First-principles data

Within MVS, La2STeH2 [P-3m1] (+3% uniaxial deformation along [1-100]) is found to have a directional harmonic mean hole mass ⟨1/mh*⟩⁻¹ of 0.769 m_0. Within r²SCAN, ordered AlP0.875As0.125 [Fmm2] (constrained to the Ga8P7As lattice) is found to have a directional harmonic mean hole mass ⟨1/mh*⟩⁻¹ of 0.357 m_0. ordered Mg0.2Zn0.8Se0.4Te0.6 [R3m] (-1% uniaxial deformation along [11-20]) was studied in GGA-PBEsol, where its directional harmonic mean hole mass ⟨1/mh*⟩⁻¹ equals 0.230 m_0, its E_strain equals 0.570 meV per atom and its uniaxial stress (tension positive) equals -0.626 GPa. C18H12N4 [P-1] (+1.5% (001) biaxial strain) was studied in non-SCC DFTB+LJ (tight binding) (remark: doubtful), where its directional harmonic mean hole mass ⟨1/mh*⟩⁻¹ equals 5.701 m_0. ordered Mg0.25Cd0.75S [R3m] was studied in vdW-DF-C09, where its directional harmonic mean hole mass ⟨1/mh*⟩⁻¹ equals 0.388 m_0. Within DFT-LDA, ordered In0.5Ga0.25Al0.25P [R3m] (-0.8% (0001) biaxial strain) is found to have a directional harmonic mean hole mass ⟨1/mh*⟩⁻¹ of 0.207 m_0. Within r2SCAN+D3(BJ), C8H7ClO2Ru [P-1] (+1% (001) biaxial strain) (remark: doubtful) is found to have a directional harmonic mean hole mass ⟨1/mh*⟩⁻¹ of 8.835 m_0. PbSnS2 [Amm2] (-1% (001) biaxial strain) was studied in rSCAN (remark: doubtful), where its directional harmonic mean hole mass ⟨1/mh*⟩⁻¹ equals 0.211 m_0. Within r²SCAN, PbH3Br [Cmc21] (at 2.5 gigapascals) (remark: doubtful) is found to have a directional harmonic mean hole mass ⟨1/mh*⟩⁻¹ of 0.891 m_0. Within r²SCAN, FeSi2 [Cmce] (at 6 GPa) is found to have a directional harmonic mean hole mass ⟨1/mh*⟩⁻¹ of 0.268 m_0. Measurements on FeSi2 (Cmce) at ambient pressure find a hole mass of 0.9 m_e (multi-band fit to Udono's measured conductivity). Within TPSS, BaPbHf2O6 [Pmm2] (remark: doubtful) is found to have a directional harmonic mean hole mass ⟨1/mh*⟩⁻¹ of 1.570 m_0. Within GGA-PBEsol, CsRbCaFeH6 [P3m1] (remark: doubtful) is found to have a directional harmonic mean hole mass ⟨1/mh*⟩⁻¹ of 3.966 m_0. Within r²SCAN, Sr3AsClBr2 [P4/mmm] (+1% biaxial strain in the (001) plane) is found to have a directional harmonic mean hole mass ⟨1/mh*⟩⁻¹ of 0.426 m_0, an E_strain of 1.613 meV per atom and an average in-plane stress (tensile positive) of 0.848 GPa. Within r2SCAN+D3(BJ), WSSe [Pm] is found to have a directional harmonic mean hole mass ⟨1/mh*⟩⁻¹ of 0.732 m_0. Within r2SCAN+rVV10, Cs3SO4H [P-43m] (+2% uniaxial deformation along [111]) is found to have a directional harmonic mean hole mass ⟨1/mh*⟩⁻¹ of 0.549 m_0, an E_strain of 0.613 meV per atom and a uniaxial stress (tension positive) of 0.577 GPa. ordered Ba0.25Sr0.75O [Pm-3m] was studied in AM05+U, where its directional harmonic mean hole mass ⟨1/mh*⟩⁻¹ equals 0.857 m_0.